First-principles data

| crystal | space group | case | experiment | functional | ρ_ph(300 K) in the ab plane [μΩ-cm] | phonon contribution to the c-axis resistivity at 300 K [μΩ-cm] | e-ph coupling constant | electronic MFP λ_e (T = 300 K) [nm] |
|---|---|---|---|---|---|---|---|---|
| AlB2-type LuB2 | P6/mmm | - | - | PBEsol | 9.160 | 10.34 | 0.355 | 11.77 |
| rutile IrO₂ | - | -1.2% isotropic strain within the (001) plane | unstrained IrO2 (rutile, P42/mnm): resistivity = 28 μΩ cm (single crystal, in the basal plane, 300 K, resistivity), resistivity = 49 μΩ cm (single crystal, along c, 300 K, resistivity) | PBEsol | 6.589 | 10.34 | 0.153 | 17.24 |